Computed values

Zr5CuSn3 (space group P63/mcm) | r2SCAN | volume per atom: 21 Å³/atom
CaNi2Cu3 (space group Cmmm) | r2SCAN | volume per atom: 14 Å³/atom
Sc₄NiPt₂ (space group I4/mmm) | PBEsol | volume per atom: 18 Å³/atom
TaSe₂ (tantalum(IV) selenide) (space group P6̄m2) | r2SCAN+rVV10 | volume per atom: 22 Å³/atom [measured: TaSe2 (P63/mmc): volume 21.58 Å³/atom (diffraction)]
Mg2Si (space group Fm-3m) | HSE06 | volume per atom: 21 Å³/atom [measured: volume 21.34 Å³/atom (diffraction)]
Nd₃BiO₆ (space group R3̄) | r2SCAN | volume per atom: 17 Å³/atom
Ho₃Sc₂S₇ (space group Cm) | PBEsol | volume per atom: 20 Å³/atom
Sr₂TeI₂ (space group R3̄m) | HSE06+D3 | volume per atom: 40 Å³/atom
Pt2ZnGa (space group P4/mmm) | r2SCAN+rVV10 | volume per atom: 14 Å³/atom
Mg₂SiO₄ (dimagnesium silicate) (space group Cmc2₁) | r2SCAN0 | volume per atom: 8 Å³/atom [measured: Mg2SiO4 (Pnma): volume 10.34 Å³/atom (296 K, diffraction)]
Ba₂Mo₃O₁₀ (space group C2/m) | r2SCANh | volume per atom: 13 Å³/atom
GeV2O6 (space group P-1) | r2SCAN+U | volume per atom: 10 Å³/atom
Au₂GeO₃ (space group Cmc2₁) | r2SCAN | volume per atom: 17 Å³/atom
AlSiCN (space group Pmn2₁) | r2SCAN+rVV10 | volume per atom: 10 Å³/atom
Ti3Co5 (space group Im-3m) | r2SCAN | volume per atom: 13 Å³/atom
Ag₂ZnGeTe₄ (space group I4̄) | HSE06 | volume per atom: 31 Å³/atom
Cu₂S₃ (space group Fdd2) | r2SCAN+rVV10 | volume per atom: 18 Å³/atom
Cd3BeS4 (space group I-42m) | HSE06 | volume per atom: 22 Å³/atom
Zr₂CS (zirconium sulfocarbide) (space group R3̄m) | r2SCAN | volume per atom: 16 Å³/atom [measured: Zr2CS (P63/mmc): volume 15.12 Å³/atom (diffraction)]
Li2BaSiTe4 (space group I-42m) | r2SCAN | volume per atom: 32 Å³/atom
Tm₃Ni₂Hg₂ (space group Cmmm) | r2SCAN+rVV10 | volume per atom: 20 Å³/atom
LiSn4S8 (space group R-3m) | r2SCAN+rVV10 | volume per atom: 22 Å³/atom
Cd₆In (space group P4/mmm) | r2SCAN | volume per atom: 24 Å³/atom
CaCN₂ (calcium carbodiimide) (space group R3̄m) | r2SCANh | volume per atom: 14 Å³/atom [measured: volume 14.54 Å³/atom (diffraction)]
Ti₄MoSe₄ (space group I4/m) | r2SCAN | volume per atom: 18 Å³/atom
AgCuHgSnTe₄ (space group I4̄) | r2SCAN | volume per atom: 32 Å³/atom
LuPdP (space group Pnma) | r2SCAN+rVV10 | volume per atom: 17 Å³/atom
MgNi₃Si₂ (space group Imma) | r2SCAN | volume per atom: 13 Å³/atom
YCoGe (space group Pnma) | r2SCAN | volume per atom: 18 Å³/atom
Hf2Zr2C3O (space group R-3m) | r2SCAN | volume per atom: 13 Å³/atom
BaAu₄Cd₄ (space group P4₂/nmc) | r2SCAN+rVV10 | volume per atom: 24 Å³/atom
K₄(C₄H₄O₆)₂·H₂O (space group C2) | r2SCAN+rVV10 | volume per atom: 11 Å³/atom [measured: volume 11.05 Å³/atom (135 K, diffraction)]